Within isotropic Eliashberg theory in r²SCAN, cubic Laves phase LaAl2 (Fd-3m) is found to have a Tc (iso. Eliashberg, r2SCAN, incl. any SOC correction) of 3.1 K.

Within r²SCAN, Nb2Ge (Pnma) is found to have a formation energy from the elements of -0.51 eV/atom.

tetragonal LaZnGa₃ (I4mm, tetragonal) was studied in r²SCAN, where its V/N equals 19.9 Å^3/atom.

orthorhombic MnVO₄ (Imma, orthorhombic) was studied in r²SCAN+U, where its highest Γ-point phonon frequency without LO–TO splitting equals 885 cm⁻¹, its strongest IR peak intensity normalized to the sum of all IR intensities equals 21 %, its IIR of the most intense line equals 1660 km/mol per formula unit and its volume-normalized sum of all IR mode intensities equals 124.73 km/mol per Å³.

tetragonal GdPd₂O₄ (I4₁/a, tetragonal) was studied in r²SCAN, where its incompressibility equals 171 GPa.

orthorhombic SrPdIn₂ (Cmcm, orthorhombic) (spin-orbit: if heavy) was studied in phonons alone in r²SCAN, at 300 K, where its phonon-limited electrical resistivity at room temperature equals 21.42 μΩ-cm and its conduction-electron mean free path at room temperature calculated with r2SCAN plus any correction for spin-orbit interaction equals 9.2 nm.

orthorhombic MgSn₂Sb₂ (Cmc2₁, orthorhombic) was studied in the Boltzmann equation for a metal (r²SCAN, scaled by Ziman's formula, with PBEsol's spin-orbit correction), where its phonon-limited electrical resistivity at 77 K from the Ziman formula equals 46.10 μΩ-cm.

Within r²SCAN+rVV10, hexagonal Cs₃Nb₂Cl₉ (P6₃/mmc, hexagonal) is found to have a formation energy from the elements of -2.01 eV/atom.

SrCu2O2 (I41/amd) (temperature: 300) was studied in GGA-PBEsol, where its κ_lat,c (300 K, BTE, PBEsol) equals 2.25 W/(m K).

Within r²SCAN, tetragonal Li₃PdH₂ (P4/mmm, tetragonal) (remark: the magnetic order is undecided) is found to have a net magnetic moment μ of 0.07 μB per atom.

Within r²SCAN, a (111)-oriented cubic Os₃Sn₇ surface (Im-3m, cubic) is found to have an E_vac − EF of 4.37 eV.

tetragonal CrNi₉Al₂ (P4/mmm, tetragonal) was studied in r²SCAN, where its maximum on-site magnetic moment equals 2.27 Bohr magnetons, its magnetisation μ0M equals 0.02 T, its magnitude of the spin polarisation P at the Fermi energy equals 81 % and its magnetic energy difference ΔE = E_other − EFM (lowest-energy other order) equals 28 meV per magnetic atom.

KNb3O8 (P21/c) was studied in HSEsol, where its calculated min. direct gap equals 4.60 eV, its calculated band gap including spin-orbit coupling equals 4.51 eV, its volumetric mass density equals 4.80 g/cm^3 and its decomposition energy ΔEd (compound minus competing phases) equals 40 meV/atom. As measured, KNb3O8 (Cmcm) has an optical gap of 3.7 eV (at an unstated temperature, on a powder).

monoclinic SrSn₃Te₄ (Pm, monoclinic) (start: r²SCAN, carriers: holes) was studied in G0W0@r²SCAN, with spin-orbit coupling where it matters, averaged at 300 K, over all directions, where its direction-averaged hole mass from G0W0 equals 0.08 m_0.

Within r²SCAN, aragonite-type EuCO₃ is found to have a V/N of 12.8 Å^3/atom.

Within HSE, monoclinic CuMnGaS₃ (Cm, monoclinic) is found to have a calculated band-gap energy of 2.05 eV.

hexagonal Sc₂CS (P6₃/mmc, hexagonal) was studied in r²SCAN, where its formation energy from the elements equals -1.54 eV/atom.

Within r²SCAN, ZnPdF6 (R-3) is found to have a volumetric mass density of 4.91 g/cm^3, a decomposition energy ΔEd (compound minus competing phases) of -78 meV/atom and a cohesive energy per atom of 3.23 eV/atom. In the lab, it shows a density of 4.9 g/cm³ (LiSbF6 type, X-ray).

Within r²SCAN, ε-Lu₂S₃ is found to have a net magnetic moment μ of 0.00 μB per atom.

Within Boltzmann equation in r²SCAN, with Be's mass set to 65.4, chalcopyrite BeGeAs₂ (temperature: 300, mass of: Be, mass: 65.4) is found to have a r2SCAN Boltzmann-transport lattice thermal conductivity κ_lat at room temperature, averaged over x, y and z, with the mass of one element artificially changed of 37.30 W/(m K), a largest principal value of the r2SCAN BTE lattice thermal conductivity tensor at room temperature with the mass of one element artificially altered of 37.43 W/(m K), a lattice thermal conductivity along the least conductive direction at room temperature (BTE, r2SCAN, one element's atomic mass modified) of 37.05 W/(m K), a ratio of κph along the most conductive direction to that along the least conductive at room temperature with one element assigned a different mass (Boltzmann transport, r²SCAN meta-GGA) of 1.01, a direction-averaged κL at room temperature without isotope scattering (r2SCAN phonon BTE, modified atomic mass for one element) of 38.29 W/(m K) and a mean phonon Γ/ω at room temperature (r2SCAN BTE, atomic mass of one species altered) of 0.40 %.

Within r²SCAN, cubic YCu₃Ru₄O₁₂ (Im-3, cubic) is found to have a formation energy from the elements of -1.35 eV/atom.

Within HSE, InAlS2 (P3m1) is found to have a calculated min. direct gap of 1.71 eV and a calculated band gap including spin-orbit coupling of 1.36 eV.

Within r²SCAN+U, K2Cu9CdV6O26 (Pm) is found to have a shear modulus μ of 21 GPa and a Young modulus of 59 GPa.

hexagonal ZnSc₄N₃ (P6₃/mmc, hexagonal) was studied in r²SCAN, where its transport spin polarisation Pt (negative for minority spin) equals 15 %, its minimum directional plasma frequency equals 1.30 eV, its ħω_p (largest principal component) equals 3.51 eV, its ρλ figure of merit equals 22.5 10⁻¹⁶ Ω m², its product of bulk resistivity and mean free path along the most favourable axis equals 16.5 10⁻¹⁶ Ω m² and its resistivity–mean free path product along the least favorable axis equals 84.8 10⁻¹⁶ Ω m².

Within r²SCAN, rhombohedral PbInO₂ (R-3m, rhombohedral) is found to have a shear modulus μ of 38 GPa and a Young modulus of 103 GPa.

Within r²SCAN+U, monoclinic Tb₂NiMnO₆ (P2₁/c, monoclinic) (remark: 4f moments left out) is found to have a maximum on-site magnetic moment of 2.71 Bohr magnetons, a magnetisation μ0M of 0.53 T and a magnetic energy difference ΔE = E_other − EFM (lowest-energy other order) of 15 meV per magnetic atom.

orthorhombic Y₃ZnS₂ (Immm, orthorhombic) was studied in r²SCAN, where its incompressibility equals 80 GPa.

tetragonal La₂Zr₂O₅S₂ (I4/mmm, tetragonal) was studied in r²SCAN, where its net magnetic moment μ equals 0.00 μB per atom.

monoclinic AgGe₃Te₄ (Pm, monoclinic) was studied in r²SCAN+rVV10, where its calculated band-gap energy equals 0.00 eV.

Within BSE on r²SCAN, PX-phase PbTiO₃ is found to have a linear dichroism at the O 1s absorption edge of 0.56 Mb and a redshift of the first oxygen K-edge peak from the conduction band onset by the Bethe-Salpeter equation of 0.3 eV.

InAlSb2 (P-4m2) (temperature: 300, grain: 20) was studied in Boltzmann equation in PET-MAD, on a structure that the potential relaxed and DFT didn't, where its mean lattice thermal conductivity κL at room temperature (BTE, machine learning potential) equals 13.81 W/(m K), its κL along the highest-κL direction (BTE, MLIP, 300 K) equals 14.40 W/(m K), its min. principal κL (300 K, BTE, MLIP) equals 12.62 W/(m K), its max/min LTC anisotropy at room temperature (MLIP-BTE) equals 1.14, its directionally averaged lattice thermal conductivity κL of the isotopically pure crystal at room temperature from the phonon BTE with an ML potential equals 13.88 W/(m K) and its average phonon linewidth as a percentage of frequency at room temperature from a BTE calculation with a machine learning potential (MLP) equals 0.71 %.

Ba2Cu(AsO4)2 (C2/m) was studied in r²SCAN+U (remark: without scattering by spins), where its κL along a at room temperature (BTE, r2SCAN+U) equals 2.19 W/(m K), its b-axis lattice thermal conductivity κl at room temperature from Boltzmann transport theory at the r²SCAN+U level equals 2.54 W/(m K), its c-axis lattice thermal conductivity at room temperature from the Boltzmann transport equation with r2SCAN+U equals 2.01 W/(m K), its maximum directional κL at room temperature from the r2SCAN+U phonon Boltzmann transport equation equals 2.54 W/(m K) and its average lattice thermal conductivity of the isotopically pure crystal at room temperature (BTE, r2SCAN+U) equals 2.27 W/(m K).